First-principles data

- ordered Mg0.5Hg0.5MnTe2 in R3m: MACE-MPA-0 (machine-learned potential) (remark: not the ground state) average volume per atom 34.4 Å³ per atom
- CO2 in P42/mnm: LDA average volume per atom 12.1 Å³ per atom [expt.: CO2 (Pa-3): volume 14.82 Å³/atom (150 K, diffraction)]
- ordered MgSn2Se2.5Te0.5 in P3m1: PET-OMAD-S (machine-learned potential) average volume per atom 25.3 Å³ per atom
- RhNi4 in I4/mmm, -2% biaxial strain in the (001) plane: PBEsol average volume per atom 11.0 Å³ per atom